Simulation summary

Task: estimate the r2SCAN0 result for Al2Mn3Si3O12 (Ia-3d).
Answer: calculated VBM–CBM gap 6.82 eV

When Ir (Fm-3m) is measured, the longitudinal speed of sound is 5380 m/s (fcc, 293 K), the transverse speed of sound is 3042 m/s (polycrystal, 293 K) and the Debye temperature is 420 K (calorimetric, limit T to 0 K).
Task: estimate the RPBE result for fcc Ir (Fm-3m).
Answer: compressional wave velocity vp 5.33 km/s, transverse speed of sound 3.13 km/s and Debye temperature θD 421 K

When InAgSe2 (I-42d) is measured, a = 6.102, c = 11.69 Å (chalcopyrite, 298 K).
Task: estimate the rev-vdW-DF2 result for chalcopyrite InAgSe2.
Answer: lattice parameter a 6.156 angstrom and c 11.936 angstrom

Measurements on WO2 (P21/c) find a = 4.86, c = 2.77 Å (distorted rutile, rutile-type subcell of distorted form, on the paper's own axes).
Q: What does HSE give for monoclinic WO2?
A: The lattice parameter a is 5.541 angstrom, the length of lattice vector b is 4.910 angstrom, the c is 5.664 angstrom and the β is 121.05 °.

Task: estimate the PBE0 result for WAg2O4 (Pnn2) (remark: the highest polar mode's).
Answer: TO phonon frequency at Γ 918 cm⁻¹

As measured, Pt2Er (Fd-3m) has a = 7.575 Å (diffraction).
Q: What does rev-vdW-DF2 give for Pt2Er (Fd-3m)?
A: The lattice parameter a is 7.609 angstrom.

Measurements on Fe2GeO4 (Fd-3m) find an ordered moment of 4.05 μB (for Fe, 1.8 K, neutron powder diffraction).
Q: What does r2SCAN+D3 give for spinel Fe2GeO4 (remark: D3 may have made this false)?
A: The local spin moment on Fe is 3.48 μB.

Measurements on InCuO2 (R-3m) find a volume of 13.60 Å³/atom (diffraction).
Task: estimate the optB88-vdW result for delafossite InCuO2 (R-3m).
Answer: V/N 14.1 A^3/atom

Q: What does LC-ωPBE give for Cd4As2Br3 (Pa-3) (on the r2SCAN+rVV10 structure)?
A: The calculated Eg^dir is 6.42 eV.

Task: estimate the HSEsol result for NaCl-type LiH.
Answer: calculated Eg^dir 3.79 eV

When NiF2 (P42/mnm) is measured, the bulk modulus is 119 GPa.
Q: What does r2SCAN+U, Reuss's bound at 300 K give for rutile NiF2 (P42/mnm)?
A: The bulk modulus is 119 GPa.

Measurements on SbO2 (Pna21) find a volume of 12.90 Å³/atom (diffraction).
Q: What does revPBE give for cervantite (SbO2)?
A: The V/N is 14.0 A^3/atom.

When Pt3Sc (Pm-3m) is measured, a = 3.958 Å (ordered Cu3Au type).
Task: estimate the r2SCAN0 result for L12 Pt3Sc.
Answer: lattice parameter a 3.956 angstrom

As measured, IrBaO3 (Pm-3m) has a = 4.101 Å (diffraction).
Task: estimate the revPBE+D3 result for cubic perovskite IrBaO3.
Answer: lattice parameter a 4.036 angstrom

Measurements on B4C (R-3m) find a formation enthalpy of -71.58 kJ/mol (298 K).
Task: estimate the HSE result for rhombohedral B4C (R-3m).
Answer: E_form -0.03 eV/atom

As measured, NbC (Fm-3m) has a zone-centre TO phonon of 17 THz (zone-centre optical mode, TO and LO not distinguished).
Task: estimate the revTPSS result for rocksalt NbC.
Answer: TO phonon frequency at Γ 547 cm⁻¹

Task: estimate the r2SCAN0 result for MnLiPO4 (Pnma).
Answer: calculated Eg^dir 6.85 eV

Experimentally, SnSr2S3F2 (Pnma) has a = 5.936, b = 18.842, c = 5.949 Å (diffraction, on the paper's own axes).
Q: What does optB86b-vdW give for SnSr2S3F2 (Pnma)?
A: The lattice parameter a is 5.930 angstrom, the length of lattice vector b is 18.928 angstrom and the c is 5.917 angstrom.

When KTaO3 (Pm-3m) is measured, the highest zone-centre phonon is 546 cm⁻¹ (single crystal, 300 K, hyper-Raman scattering).
Task: estimate the B3LYP result for KTaO3 (Pm-3m) (remark: without LO-TO splitting).
Answer: highest phonon wavenumber at q = 0 (without LO–TO splitting) 517 cm⁻¹

As measured, NiO (Fm-3m) has a zone-centre TO phonon of 401 cm⁻¹ (NaCl type).
Task: estimate the optB86b-vdW result for bunsenite (NiO).
Answer: TO phonon frequency at Γ 358 cm⁻¹

Task: estimate the optB88-vdW result for Pb2KCl5 (P21/c) (remark: it relaxed far from the starting structure).
Answer: lattice parameter a 8.844 angstrom, length of lattice vector b 7.932 angstrom, c 12.525 angstrom and β 90.03 °

As measured, Ga2EuSe4 (Fddd) has a volume of 26.18 Å³/atom (diffraction).
Task: estimate the vdW-DF-cx result for Ga2EuSe4 (Fddd).
Answer: V/N 25.4 A^3/atom

As measured, EuS (Fm-3m) has a = 5.968 Å (fcc, 298 K).
Task: estimate the BEEF-vdW result for rocksalt EuS.
Answer: lattice parameter a 5.947 angstrom

In the lab, CdSO4 (Pmn21) shows a = 6.558, b = 4.698, c = 4.719 Å (diffraction, on the paper's own axes).
Q: What does GGA-PBEsol give for α-CdSO4?
A: The lattice parameter a is 6.518 angstrom, the length of lattice vector b is 4.737 angstrom and the c is 4.769 angstrom.